Q: What does MACE-MPA-0 (machine-learned potential) give for hexagonal RhCu2 [P-62m, No. 189]?
A: The atomic volume is 13.2 Å^3/atom.

Task: estimate the HSE06 hybrid DFT result for Cd6ZnS2Se5 [R3m].
Answer: atomic volume 27.1 Å^3/atom

Q: What does HSE06+D3 give for triclinic C2BrNO [P-1, No. 2] (at 1.5 GPa)?
A: The atomic volume is 17.4 Å^3/atom.

Task: estimate the GGA-PBEsol result for Mg2OS [Pmmn] (+0.8% biaxial strain in the (001) plane).
Answer: atomic volume 13.9 Å^3/atom

Q: What does DFT-LDA give for monoclinic Ca2HgO2Cl2 [C2/m, No. 12]?
A: The atomic volume is 19.1 Å^3/atom.

Q: What does GGA-PBEsol give for wurtzite beryllium sulphide (+1% biaxial strain in the (0001) plane)?
A: The atomic volume is 14.4 Å^3/atom.

Q: What does DFT-LDA give for cubic nickel disilicide (NiSi2) [Fm-3m, No. 225]?
A: The atomic volume is 12.8 Å^3/atom.
When NiSi2 (Fm-3m) is measured, the volume is 13.17 Å³/atom (diffraction).

Task: estimate the GGA-PBEsol result for chalcopyrite CuBSe2 (-1.5% uniaxial strain along [001]).
Answer: atomic volume 16.5 Å^3/atom

Q: What does rev-vdW-DF2 give for rhombohedral NaLaIn2Cl6 [R3, No. 146]?
A: The atomic volume is 30.7 Å^3/atom.

Q: What does HSEsol give for tetragonal Zn3Ir [I4/mmm, No. 139]?
A: The atomic volume is 13.4 Å^3/atom.

Q: What does r2SCAN meta-GGA give for monoclinic SrAsH [P21/m, No. 11] (-1.6% biaxial strain in the (010) plane)?
A: The atomic volume is 21.9 Å^3/atom.

Task: estimate the r2SCAN+D3(BJ) result for trigonal Hf2ZrSnSe8 [P3m1, No. 156].
Answer: atomic volume 25.6 Å^3/atom

Task: estimate the GGA-PBEsol result for tetragonal VGa3 [I4/mmm, No. 139].
Answer: atomic volume 14.2 Å^3/atom

Task: estimate the MACE-MPA-0 (machine-learned potential) result for monoclinic BaIn2Te3Se [C2, No. 5].
Answer: atomic volume 38.1 Å^3/atom

Task: estimate the HSE06 hybrid DFT result for tetragonal CaSiAs2 [I-42d, No. 122].
Answer: atomic volume 24.2 Å^3/atom

Q: What does DFT-LDA give for tetragonal dicobalt boride (Co2B) [I4/mcm, No. 140] (at 8 GPa)?
A: The atomic volume is 7.9 Å^3/atom.
Experimentally, Co2B (I4/mcm) at ambient pressure has a volume of 8.85 Å³/atom (diffraction).